crystal & space group & system & method & result & experiment \\
\hline
cobalt titanium silicide (Co$_{6}$TiSi$_{4}$) & P-6m2 & - & DFT-PBEsol & density of states within about 0.4 eV of the Fermi level 0.753 states/eV per atom & - \\
iron boride (FeB) & Pnma & - & DFT-r2SCAN & density of states within about 0.4 eV of the Fermi level 0.600 states/eV per atom; spin polarisation near the Fermi level -35.46 %; largest spin moment on one atom 1.895 μB & ordered moment = 1.1 μB (for Fe, 4 K, magnetisation) \\
nickel selenide (NiSe$_{2}$) & I4$_{1}$/amd & - & DFT-r2SCAN & density of states within about 0.4 eV of the Fermi level 0.430 states/eV per atom & - \\
Y$_{2}$PtZn$_{5}$ intermetallic & P2$_{1}$/m & point defect Vac$_{\mathrm{Zn}}^{0}$ (7-fold site), supercell of 32 atoms & DFT-HSE06 & density of states within about 0.4 eV of the Fermi level 0.434 states/eV per atom & - \\